Computed values

Ni2Ti (Cmcm, no. 63)
functional: r²SCAN
lattice constant a: 7.743 Å
lattice constant b: 4.459 Å
lattice constant c: 4.208 Å
density: 7.556 g/cm³
mean distance to the nearest neighbour: 2.442 Å
shortest distance from Ni to its first shell of neighbours: 2.442 Å

GaB2P3 (P3m1)
functional: HSE06
computed smallest direct gap: 2.071 eV
hole mass (harmonic mean over directions): 0.283 m_e

BiTaLi2O6 (R3, no. 146), (0001) plane strained biaxially by +1.5%
functional: M06-HF
computed band gap: 9.19 eV

AuKRbSb (P21/m, no. 11)
functional: DD-RSH-CAM
computed band gap: 1.82 eV

GaZn2Sc3 (P-3m1, no. 164)
functional: PET-OMat-S (machine-learned potential)
volume: 18.9 Å³ per atom

Al4GaN5 (I4/m, no. 87)
functional: AK13
mean electronic relative permittivity: 5.095
long-wavelength refractive index (mean over directions): 2.257
birefringence (extraordinary less ordinary index): 0.013

AuZr2As4 (P-4m2, no. 115)
functional: HSE06
lowest optical phonon at the zone centre (negative if imaginary): 52.00 cm⁻¹

Zr4Hf4SiGe3 (I4mm)
functional: r2SCAN+SOC
energy of formation: -0.68 eV per atom

15R-ZnS
functional: PBEsol
lowest optical phonon at the zone centre (negative if imaginary): 48.22 cm⁻¹
mean lattice thermal conductivity at 300 K: 35.14 W/(m K)
lattice thermal conductivity across the c axis at 300 K: 35.88 W/(m K)
mean lattice thermal conductivity at 300 K with a single isotope of each element: 39.84 W/(m K)
measured: ZnS (wurtzite, P63mc): thermal conductivity = 27 W/(m K) (in the basal plane); ZnS (zincblende, F-43m): thermal conductivity = 0.26 W/(cm K), or 26 W/(m K) (300 K)

GaMgTlI2Br4 (C2, no. 5)
functional: AM05
mean electron mass: 0.88 electron masses

TiHfSe4 (P2/m, no. 10), 4 GPa
functional: LDA
density of states within about 0.2 eV of the Fermi level: 0.258 states/eV per atom

InSnSb (P3m1), -0.75% uniaxial strain along [0001]
functional: r²SCAN
lowest optical phonon at the zone centre (negative if imaginary): 76.13 cm⁻¹

Cu7Co (Fmmm, no. 69)
functional: MACE-MPA-0 (machine-learned potential)
volume: 11.9 Å³ per atom

GaInIr2Ca4N2 (I4/mmm, no. 139)
functional: PBEsol
remark: doubtful: the cell and its end members may not have kept one structure
energy of mixing from Ca2IrInN and Ca2IrGaN in the P4/mmm structure: 2.037 meV/atom

AlCuSi2O6 (R32, no. 155)
functional: PBEsol
energy of formation: -2.16 eV per atom

Ag2B2SeTe3 (C2, no. 5), (001) plane strained biaxially by +3%, remaining dimensions unchanged
functional: HSE06
computed band gap: 1.83 eV

BiHgKBr3Cl3 (P1, no. 1)
functional: PBEsol
remark: doubtful: it relaxed to a cell whose proportions differ from the given one's by over 8%
mean electron mass: 0.74 electron masses

Al2FeY (Cmcm, no. 63)
functional: HSE06
computed band gap: 0.00 eV

InScY2N4 (I4/mmm, no. 139), 6 GPa
functional: r²SCAN
volume: 13.0 Å³ per atom

TaLu2KO6 (C2/m, no. 12)
functional: PBEsol
shear modulus (Hill average): 33.78 GPa
Young's modulus (Hill average): 92.57 GPa
highest zone-centre vibration of the computed cell: 804.3 cm⁻¹
Poisson's ratio (Hill average): 0.370
longitudinal speed of sound in a polycrystal: 4.437 km/s
transverse speed of sound in a polycrystal: 2.014 km/s

PtRhB2 (I-4m2), at 4.5 GPa
functional: r2SCAN+SOC
volume: 13.1 Å³ per atom

Zr2HfSiO8 (I-42m, no. 121), 10 GPa
functional: r²SCAN
computed band gap: 4.67 eV

Cd3Sn2SSe4 (Imm2, no. 44), fixed Zn2Cd3SSe4 cell
functional: r²SCAN
remark: without LO-TO splitting
top optical phonon: 295 cm⁻¹

cubic perovskite ZnAgF3
functional: PBEsol
volume: 12.7 Å³ per atom
measured: volume = 11.77 Å³/atom (diffraction)